Computed values

PET-MAD-S 1.6 (machine-learned potential) predicts that GaAlPSb (Pmm2) has an atomic volume of 24.5 Å³ per atom.
Measurements on unstrained TlSbF4 (P21/c) find a volume of 18.04 Å³/atom (diffraction). HISS gives TlSbF4 (C2) (-2% biaxial strain in the (001) plane) an atomic volume of 20.6 Å³ per atom.
r2SCAN gives ZnCrF6 (zinc chromium fluoride) (R-3) (-2.4% uniaxial strain along [0001]) an atomic volume of 12.0 Å³ per atom.
MACE-MPA-0 (machine-learned potential) gives YSbO3 (R3m) (at 1.5 GPa) an atomic volume of 18.0 Å³ per atom.
PET-OMat-S (machine-learned potential) predicts that Mo2SnN (molybdenum tin nitride) (R3m) has an atomic volume of 14.9 Å³ per atom.
PBEsol gives HfAuZnIn (F-43m) an atomic volume of 18.3 Å³ per atom.
PET-OMat-S (machine-learned potential) predicts that HfZr5N2 (hafnium zirconium nitride) (C2) has an atomic volume of 18.1 Å³ per atom.
HSE06 gives AlSbO4 (Cmcm) an atomic volume of 11.6 Å³ per atom.